Compound & Symmetry & Case & Method & Volume [Å³ per atom] & expt. \\
\hline
trigonal Y3AsTe2 & P-3m1, No. 164 & ε_biax = +0.75% in the (0001) plane & r2SCAN+SOC & 27.9 & - \\
monoclinic HfZnIn2 & C2/m, No. 12 & - & rev-vdW-DF2 & 19.8 & - \\
rhombohedral CuGeSbTe & R3m, No. 160 & - & HSE12s & 27.4 & - \\
Cs2Pt & Fm-3m & - & HSE06 & 46.6 & - \\
In2AlAs2Sb & Cm & - & r2SCAN & 28.5 & - \\
monoclinic wolframite ScNbO4 & - & - & r2SCAN+D3(BJ) & 11.5 & - \\
Zr2TaRu6Sn3 & Cmmm & - & r2SCAN & 16.6 & - \\
vacancy-ordered layered perovskite Cs3Bi2Br9 & - & ε_biax = +3% in the (0001) plane & PET-OMat-S (machine-learned potential) & 43.9 & unstrained Cs3Bi2Br9 (P-3m1): volume 38.79 Å³/atom (diffraction) \\
rhombohedral Pb2SeTe & R3m, No. 160 & - & PBEsol & 39.9 & - \\
Mg3CdTeS3 & R3m & -1% uniaxial strain along [11-20] & r2SCAN & 25.6 & - \\
monoclinic Sr2Sc3InO8 & Cm, No. 8 & ε_biax = +1.5% in the (100) plane & r2SCAN+SOC & 13.0 & - \\
tetragonal Cs2NiF5 & P4/mmm, No. 123 & - & PBEsol & 20.4 & - \\
antimonselite (Sb2Se3) & - & - & rVV10 & 28.8 & volume 26.92 Å³/atom (diffraction) \\
cubic MgNbOsGa & F-43m, No. 216 & - & HSE06 & 15.3 & - \\
trigonal In2Te & P-3m1, No. 164 & - & HSE06 & 31.5 & - \\
monoclinic RbCsK3F5 & Cm, No. 8 & - & r2SCAN & 21.1 & - \\
tetragonal NbMo5 & P4/mmm, No. 123 & - & PET-MAD-S 1.6 (machine-learned potential) & 16.1 & - \\
Sc2ZrInO & P4/mmm & - & MS-PBEl & 18.0 & - \\
Ge2SeTe & I-42d & - & r2SCAN & 30.3 & - \\
NbSi2 & Cmcm & +1.2% biaxial strain in the (001) plane & rVV10 & 15.8 & unstrained NbSi2 (P6222): volume 14.60 Å³/atom (diffraction) \\
tetragonal Hf3Si2 & P4/mbm, No. 127 & ε_biax = -1% in the (110) plane & OFR2 & 17.4 & - \\
MgLa2GeO6 & R-3 & - & HSE06 & 11.7 & - \\
tetragonal GaAl4As5 & I-4m2, No. 119 & - & GFN1-xTB (tight binding) & 22.1 & - \\
LiSrSb & P4/nmm & - & PBEsol & 27.0 & LiSrSb (Pnma): volume 27.29 Å³/atom (diffraction) \\